First-principles data

When Ge2Si5C (Pmm2) (+5.4% shear strain between [010] and [001]) is calculated with PBEsol, the computed band-gap energy is 0.00 eV.
When ordered Hf0.5Ti0.5I4 (P2) (+1% uniaxial deformation along [010], cell otherwise fixed) is calculated with PBE+D3(BJ), the average nearest-neighbor distance is 2.713 angstrom, the shortest bond length from I to its first coordination sphere is 2.583 angstrom and the d_max from I to its first coordination shell is 2.992 angstrom.
When 2H-WSe2 (P63/mmc) (+1% biaxial strain in the (0001) plane) is calculated with PBE+D3(BJ), the energy relative to the unstrained structure is 2.640 meV atom⁻¹ and the direction-averaged in-plane stress σip (positive for tension) is 2.261 GPa.
We ran rSCAN on InPO4 (Pnma) (remark: doubtful: it includes the strain energy of another functional's geometry) and found that its formation enthalpy is -2.31 eV atom⁻¹.
We ran PBE on Ti2TaC2Si (P63mc) (+1.5% (0001) biaxial strain) and found that its perpendicular strain ε⊥ along the (0001) normal is -1.271 %.
When C5SiN8 (I-4) is calculated with LDA, the computed band-gap energy is 0.84 eV.
When Mg0.2Zn0.8O (wurtzite, P63mc) is measured, the band gap is 3.58 eV (film, 300 K, UV-Vis transmittance and reflectance). When MgZn4O5 (C2/m) (+1.5% uniaxial strain along [001]) is calculated with HSE06@PBE, the computed band-gap energy is 3.17 eV.
We ran PBE on TaRuCu2 (P4/mmm) and found that its crystallographic density Dx is 12.16 g cm⁻³, its average nearest-neighbor distance is 2.616 angstrom, its lattice parameter a is 3.700 angstrom, its unit-cell parameter c is 4.081 angstrom and its mean distance between the copper site and the 12 closest atoms is 2.708 angstrom.